DFT results

| compound | symmetry | system | functional | remark | result | experimental value |
|---|---|---|---|---|---|---|
| SnVSe4 | P2/m | Br(Se) defect (next to 2 Sn and 1 V), 25% Br doping | rev-vdW-DF2 | doubtful | degree of spin polarisation around E_F 31.54 %; net μ_spin per cell 0.341 Bohr magnetons; maximum local spin moment 0.494 Bohr magnetons | - |
| Mg3Sc | Pm-3m | Cd substituting for Mg, 1 in 24 | GGA-PBEsol | - | DOS near E_F (about ±0.4 eV) 0.863 states/eV per atom | - |
| ordered Ge0.5Si0.5O2 (010) surface | P21/c | 8.6 Å thick layer | GGA-PBEsol | - | valence band maximum below the vacuum level 8.45 eV | - |
| defect chalcopyrite In2ZnSe4 | - | - | GGA-PBE | - | lattice constant a 5.809 Å; lattice constant c 11.77 Å; mass per unit volume 5.107 g/cc; mean distance to the closest neighbouring atom 2.541 Å; mean separation ⟨d⟩ between indium and its 4 closest neighbors 2.638 Å | a = 5.711, c = 11.42 Å (defect chalcopyrite, 298 K), density = 5.44 g/cm³ (defect chalcopyrite) |
| Ni3PdSi4 | P21/m | - | GGA-PBE | - | lattice constant a 7.805 Å; b lattice parameter 3.400 Å; lattice constant c 7.846 Å; mass per unit volume 6.322 g/cc; mean distance to the closest neighbouring atom 2.314 Å; lattice angle β of the conventional cell 95.09 deg | - |
| Si3H | - | V(Si)^{×} defect (site 2 of 3) in a sheet, supercell size: 32 atoms | GGA-PBEsol | - | workfunction 4.69 eV | - |
| In (001) surface | Cmce | 7.6 Å thick layer | MACE-MPA-0 (machine-learned potential) | - | surface formation energy 0.22 J/m2 | In (I4/mmm): mean surface energy = 0.6 J/m² |
| SnMgO3 | R32 | - | DFT-LDA | - | hole eff. mass (directional harmonic avg.) 2.019 m_0 | - |
| Si4C3Ge | P-4m2 | P(C) defect (site 2 of 2), 1 out of 12 | r²SCAN | doubtful: it includes the strain energy of another functional's geometry | substitution energy 1.66 eV | - |
| ordered InSe0.5S0.5 | R3m | - | PBE+D3(BJ) | - | hole eff. mass (directional harmonic avg.) 0.209 m_0; Voigt–Reuss–Hill shear modulus 15.94 GPa; VRH Young's modulus 40.28 GPa; elastic stiffness c11 69.51 GPa; elastic stiffness c12 22.44 GPa | - |
| SnSi4Ge5 | R3m | neutral Si vacancy (site 1 of 4), 30-atom cell | GGA-PBEsol | - | average outward breathing displacement of the defect's nearest neighbours -0.285 Å; max. displacement of host atoms 0.468 Å | - |
| TiHfSr2O6 | I4/m | - | GGA-PBE | - | cell volume per atom 13.1 A^3/atom | - |
| TiSiO4 | C2 | Nb(Ti) defect, 1 out of 6 | r²SCAN | doubtful: it includes the strain energy of another functional's geometry | substitution energy 2.68 eV | - |
| ordered CoGe0.5Si0.5 (100) surface | P21 | 8.9 Å thick layer | GGA-PBE | doubtful: it includes the strain energy of another functional's geometry | surface formation energy 1.38 J/m2 | - |
| CuAgLi4Sb2 | R3m | - | GGA-PBE | - | lowest zone-center optical phonon frequency (negative if imaginary) 45.09 1/cm | - |
| HfSeTe | - | P(Se) defect in a sheet, +2.4% in-plane biaxial strain, 8.33% P doping | GGA-PBE | - | distance between the outermost atomic planes 3.635 Å; mean distance between the dopant and its 3 nearest neighbours 2.535 Å; relative variation of the area per atom 0.000 % | - |
| AgAu | R-3m | Ag(Au)^{×} defect, in the silver-rich limit, using a cell of 32 atoms | GGA-PBE | doubtful | E_f -0.10 eV | - |
| Na2NiAlF7 | Imma | - | HSE | - | calculated bandgap energy 6.33 eV | - |
| PdTiSi2 (010) surface | Pmn21 | 11.8 Å thick layer | MACE-MPA-0 (machine-learned potential) | - | surface formation energy 0.86 J/m2 | - |
| TaBiS4 | Cm | 2D slab, thickness of 3 layers | GGA-PBE | doubtful: the cells may differ in a second way, such as a distortion that only some of them made, so their differences needn't come from the stated change | workfunction 6.11 eV | - |
| monoclinic CrCl3 | - | 2D slab, 1-layer | rev-vdW-DF2 | - | magnetic moment per atom 0.75 μ_B/atom | - |
| KHg2 | Imma | (110) surface, 6.5 Å film | GGA-PBEsol | doubtful | DOS near E_F (about ±0.2 eV) 0.532 states/eV per atom | - |
| Al5GaAs6 | Pmm2 | - | GGA-PBEsol | - | lattice constant a 4.021 Å; b lattice parameter 12.07 Å; lattice constant c 5.680 Å | - |
| Al2NiRu | - | (110)-oriented slab, around 10 Å in thickness | GGA-PBEsol | - | DOS near E_F (about ±0.2 eV) 0.526 states/eV per atom | - |
| AuAlNb6 | Pm-3 | - | GGA-PBE | doubtful: it includes the strain energy of another functional's geometry | energy relative to the composition-weighted average of Nb3Au and Nb3Al in their Pm-3n forms -3.521 meV atom⁻¹ | - |
| MoZrS4 | P-6m2 | As(S) defect (next to 3 Zr), 1 out of 16 | PBE+D3(BJ) | - | lattice constant a 3.315 Å; lattice constant c 12.18 Å; mean distance between the dopant and its 3 nearest neighbours 2.772 Å; change in average atomic volume 0.026 % | - |
| zinc-blende Si0.5Ge0.5 (110) surface | F-43m | 7.9-Å-thick slab passivated with hydrogen | DFT-LDA | - | calculated bandgap energy 1.22 eV | Si0.5Ge0.5 (alloy, amorphous): optical gap = 1.45 eV (film, hydrogenated a-Si,Ge:H, about 50 at.% Ge, glow discharge, Tauc plot) |
| YGe2NbO8 | I-4 | V(Ge)^{×} defect (site 2 of 2), supercell size: 24 atoms | GGA-PBEsol | - | net μ_spin per cell 4 Bohr magnetons; maximum local spin moment 0.564 Bohr magnetons | - |
| orthorhombic tridymite (SiO2) | C2221 | (110) surface, 13.2 Å film | HSEsol | - | calculated lowest direct bandgap 3.129 eV | bulk SiO2 (P42/mnm): optical gap = 8.75 eV (single crystal, 290 K, optical absorption threshold) |
| TiZrMgO5 | Amm2 | - | r²SCAN | - | lattice constant a 10.23 Å; b lattice parameter 3.871 Å; lattice constant c 10.06 Å; mass per unit volume 4.061 g/cc; mean distance to the closest neighbouring atom 1.962 Å; mean separation ⟨d⟩ between zirconium and its 6 closest neighbors 2.090 Å | - |
| BiSb3Se3Te3 | Cm | sheet, 1 layer | r2SCAN+D3(BJ) | - | mean distance to the closest neighbouring atom 2.884 Å; distance between the outermost atomic planes 7.442 Å; lattice constant a 4.159 Å; b lattice parameter 7.200 Å | - |
| face-centered cubic Al (110) surface | - | 12.8 Å thick layer | GGA-PBEsol | - | surface formation energy 1.16 J/m2 | Al (Fm-3m): mean surface energy = 1.1 J/m² (300 K, approximate) |